{"compound": "RuPt4(110) surface", "space_group": "I4/mmm, #139", "system": "film thickness 3.9 Å", "method": "GGA-PBEsol", "remark": "doubtful: it includes the strain energy of another functional's geometry", "specific surface energy [J m⁻²]": 2.44}
{"compound": "ThCr2Si2-type BaZn2P2(101) surface", "system": "film thickness 7.6 Å", "method": "revPBE", "ionisation energy [eV]": 4.47, "experiment": "BaZn2P2 (I4/mmm): ionisation energy 4.9 eV (powder, photoelectron yield spectroscopy)"}
{"compound": "C14 HfAl2(10-10) surface", "system": "film thickness 9.1 Å", "method": "GGA-PBE", "specific surface energy [J m⁻²]": 1.68}
{"compound": "Sn2BiSb3Te8", "space_group": "Pm, #6", "system": "sheet, 1-layer", "method": "PBE0@PBE", "E_vac − E_CBM [eV]": 3.86}